First-principles data

r2SCAN+D3(BJ) run on HfPt2S2Se4 [Cm, #8] finished: directionally averaged hole effective mass (harmonic mean) = 0.968 m0
GW (G₀W₀@PBE) run on vacancy-ordered double perovskite Rb2SnCl6 [Fm-3m] finished: calculated bandgap energy = 5.01 eV; vs measured: optical gap 4.42 eV (powder, diffuse reflectance)
r²SCAN run on Y3AlO6 [R3, #146], pressurized to 9 GPa finished: V/N = 11.9 Å3/atom
MS-B86bl run on Fe4Ni2InGa [P-4m2] finished: density of states within about 0.2 eV of the Fermi energy = 0.515 states/eV per atom, spin polarization P close to the Fermi level = -12.94 %, maximum site-projected spin moment = 2.812 μB
r²SCAN run on Sr3Ga2Cu2O5Se2 [I4/mmm, #139] (remark: doubtful: the gap is so narrow that the bands may be inverted) finished: directionally averaged hole effective mass (harmonic mean) = 0.507 m0
GGA-PBEsol run on Zr4HfSiN2 [P-6m2, #187], under biaxial strain of -1.2% in the (0001) plane finished: density of states within about 0.2 eV of the Fermi energy = 0.562 states/eV per atom, total energy per atom referenced to zero strain = 4.414 meV/atom, average in-plane stress (σ_xx + σ_yy)/2 (tensile > 0) = -3.662 GPa
N12 run on SrAcFeO4 [I4mm, #107], moments aligned ↑↑↓ finished: density of states within about 0.4 eV of the Fermi energy = 0.531 states/eV per atom, spin polarization P close to the Fermi level = -11.22 %, maximum site-projected spin moment = 2.706 μB
GGA-PBEsol run on PbNb6S16 [Amm2, #38] finished: V/N = 22.0 Å3/atom
r²SCAN run on Mg6Cd2Zn4Te3Se9 [Pm] finished: calculated E_g^dir = 1.068 eV
QSGW run on SrPbTeO6 [P312, #149], using the SrSnTeO6 cell parameters finished: calculated E_g^dir = 5.554 eV
r²SCAN run on TaSbO5 [Pmc21, #26] finished: crystal density = 6.626 g cm⁻³, ⟨d_NN⟩ = 1.932 Å, a = 3.830 Å, lattice parameter b = 12.89 Å, length of lattice vector c = 3.885 Å, average of the 5 shortest interatomic distances from the Sb site = 1.951 Å
HSE run on delafossite CuGaO2, [11-20] axis strained uniaxially by +1.5% finished: V/N = 11.1 Å3/atom; vs measured: unstrained CuGaO2 (R-3m): volume 11.32 Å³/atom (diffraction)
HSE06+D3 run on Bi4Te4SeS [P2/m], -2.25% uniaxial strain along [010] finished: a = 7.422 Å, lattice parameter b = 4.166 Å, length of lattice vector c = 10.61 Å, crystal density = 7.610 g cm⁻³, ⟨d_NN⟩ = 3.010 Å, shortest center-to-vertex distance in the Bi coordination polyhedron = 2.995 Å
SevenNet-l3i5 (machine-learned potential) run on InSbF6 [R-3] finished: lowest zone-center optical phonon frequency (negative if imaginary) = -26.46 1/cm
AM05+U+SOC run on Sr2FeNbO6 [C2/m, #12] (remark: not the ground state) finished: magnetization M = 0.50 μ_B/atom
SevenNet-l3i5 (machine-learned potential) run on NdNi4Sn [Cmmm, #65] finished: K_0 = 128 GPa
GGA-PBEsol run on Ti2InN MAX phase, +3% biaxial (0001) strain at constant perpendicular cell length finished: density of states within about 0.2 eV of the Fermi energy = 0.577 states/eV per atom, total energy per atom referenced to zero strain = 20.25 meV/atom, average in-plane stress (σ_xx + σ_yy)/2 (tensile > 0) = 7.668 GPa
PET-MAD-S 1.6 (machine-learned potential) run on Hg2CdSTe2 [I-4m2, #119] finished: K_0 = 43 GPa
HSE run on MnCo2B4 [Immm, #71], spin-parallel state finished: maximum site-projected spin moment = 2.771 μB
GGA-PBEsol run on Mn2CoIn [F-43m], +2.4% biaxial strain in the (001) plane (remark: doubtful) finished: magnetization M = 0.44 μ_B/atom; vs measured: unstrained Mn2CoIn (F-43m): saturation moment per atom 0.475 μB (polycrystal, 5 K, SQUID)
r2SCAN+rVV10 run on ZrNbSe4 [P2/m, #10], +3% [001] uniaxial strain, lateral dimensions fixed finished: density of states within about 0.2 eV of the Fermi energy = 0.452 states/eV per atom, total energy per atom referenced to zero strain = 7.924 meV/atom, applied uniaxial stress (σ > 0 for tension) = 3.583 GPa
MACE-MPA-0 (machine-learned potential) run on zinc-blende SiGe [F-43m], -3.6% uniaxial strain along [001] finished: total energy per atom referenced to zero strain = 6.738 meV/atom, applied uniaxial stress (σ > 0 for tension) = -2.653 GPa
r²SCAN run on Ti4N3 [Cmmm, #65] finished: calculated bandgap energy = 0.00 eV
GGA-PBEsol run on K2MgGeS4 [I-42m, #121] (remark: doubtful) finished: directionally averaged hole effective mass (harmonic mean) = 1.017 m0
evGW0@r2SCAN run on coesite (SiO2) [C2/c], -1% biaxial strain in the (100) plane finished: calculated E_g^dir = 9.579 eV, median optical excitation energy = 17.40 eV; vs measured: unstrained SiO2 (P42/mnm): optical gap 8.75 eV (single crystal, 290 K, optical absorption threshold)
r²SCAN run on Pd3Al7 [Im-3m, #229] finished: crystal density = 5.090 g cm⁻³, ⟨d_NN⟩ = 2.554 Å, a = 8.720 Å, d_avg (Al site to first-shell neighbours) = 2.648 Å
r²SCAN run on RuAu4Cu3 [Pmmm, #47] finished: crystal density = 15.04 g cm⁻³, ⟨d_NN⟩ = 2.670 Å, a = 2.752 Å, lattice parameter b = 4.671 Å, length of lattice vector c = 9.270 Å, average of the 12 shortest interatomic distances from the Ru site = 2.830 Å
rVV10 run on CrBrI2 [Ama2, #40] (remark: not the ground state) finished: maximum site-projected spin moment = 2.939 μB
M05-2X run on ordered MgSi0.5Ge0.5PAs [P1, #1], ordered, space group P1, 50% unlike pairs finished: calculated bandgap energy = 3.85 eV
r²SCAN run on CaP2GeO6 [R-3, #148] (remark: doubtful: the cell's symmetry or starting geometry may have kept it from a lower structure) finished: second-order elastic constant C44 = 30.73 GPa
SCAN+rVV10 run on ordered Mg0.25Zn0.75S0.5Se0.5 [R3m, #160] (remark: doubtful: the cell isn't fully relaxed) finished: V/N = 21.5 Å3/atom
r²SCAN run on C5H12Cl2N2Pd [P212121, #19] finished: electron effective mass m* = 4.19 m0